compound, space group, case, functional, theoretical lowest direct band-gap energy E_dir [eV], experimental value
LuAgV4O12, P-1, -, HSE06+D3(BJ)-ATM, 2.730, -
AgSbO3, R-3, on the lattice of KSbO3, GGA-PBE, 0.397, "unstrained AgSbO3 (Fd-3m): band gap = 2.3 eV (powder, spectroscopic ellipsometry)"